Simulation summary

Calculations on TaTiV5Pd in Immm with PET-OMat-S (machine-learned potential) yield a volume of 14.6 Å³/atom. Calculations on tungsten hemiboride in I4/mcm, no. 140 with PBEsol yield a volume of 12.1 Å³/atom. When it is measured, the volume is 12.26 Å³/atom (diffraction). With HSE06, we obtain for the Sr-Pt-Zn-Ga compound Sr2PtZn3Ga4 in P-4m2, no. 115 a volume of 20.6 Å³/atom. Calculations on the Ti-Pt-Pd-Ga compound Ti2PtPdGa2 in P-6m2, no. 187 with r2SCAN yield a volume of 15.2 Å³/atom. With r2SCAN, we obtain for rhombohedral quicksilver (remark: doubtful: it relaxed to a cell whose proportions differ from the given one's by over 8%) a volume of 27.2 Å³/atom. Experiment gives it a volume of 23.35 Å³/atom (diffraction). Calculations on the strontium calcium nickel fluoride SrCaNi4F12 in C2/m, no. 12 (-1% equibiaxial strain in (001)) with PBEsol yield a volume of 13.0 Å³/atom. With rVV10, we obtain for Sb2Se2Te in R-3m (+1% uniaxial strain along [11-20]) a volume of 30.1 Å³/atom. Measurements on unstrained Sb2Se2Te (R3m) find a volume of 28.79 Å³/atom (diffraction). Calculations on ordered BCl1.5I1.5 in P-6, no. 174 (external pressure of 0.5 GPa) with HSE06+D3 yield a volume of 35.0 Å³/atom. Calculations on Pb3SnSe2Te2 in P4/mmm, no. 123 (uniaxial strain ε = +0.75% along [110]) with BLYP yield a volume of 35.4 Å³/atom. With PET-OMAD-S (machine-learned potential), we obtain for YPtAlGe in Cmcm (-1.5% biaxial strain in the (001) plane) a volume of 18.7 Å³/atom. With PBEsol, we obtain for ordered RhIn0.2Al0.8 in P4/mmm, no. 123 a volume of 13.8 Å³/atom. With PBEsol, we obtain for the Sr-Ca-Cu compound SrCa2Cu9 in R-3m, no. 166 a volume of 15.8 Å³/atom. Calculations on the lithium platinum chloride Li2PtCl6 in Fm-3m, no. 225 with PBEsol yield a volume of 23.0 Å³/atom. Calculations on Rh2BiAsS2 in P2_1, no. 4 with PBEsol yield a volume of 17.6 Å³/atom. Calculations on the lead zinc sulfide Pb2Zn3S5 in R3m, no. 160 (external pressure of 3 GPa) with optB88-vdW yield a volume of 24.3 Å³/atom. Calculations on IrNi3Ge2Si2 in Pm, no. 6 (uniaxial strain ε = +2.4% along [001]) with r2SCAN yield a volume of 13.4 Å³/atom.